According to r2SCAN+rVV10, C15H13Br2CoN5S (No. 2) has a minimum cobalt–bromine bond distance d_min of 2.36 Å.
According to r2SCAN+rVV10, Cs3Bi2Br6Cl3 (No. 164) has an average volume per atom of 35.9 Å3/atom.
At the r2SCAN+rVV10 shifted to the HSE06 gap level, C16H6Cl2N4 (P21/c) shows a refractive index at 589 nm nearly normal to the bc plane of 1.88, a b-axis refractive index at 589 nm of 2.97 and a refractive index (589 nm, 4° from c) of 3.70.
According to hybrid DFT (HSE06), CaTiO3 (No. 14) has a calculated direct band gap of 5.33 eV and a calculated band-gap energy (incl. SOC) of 5.30 eV. In experiments on CaTiO3 (Pnma), the band gap is 3.24 eV (powder, diffuse reflectance). In experiments on CaTiO3 (orthorhombic perovskite, Pnma), the smallest direct gap is 3.5 eV (Gamma-Gamma, approximate).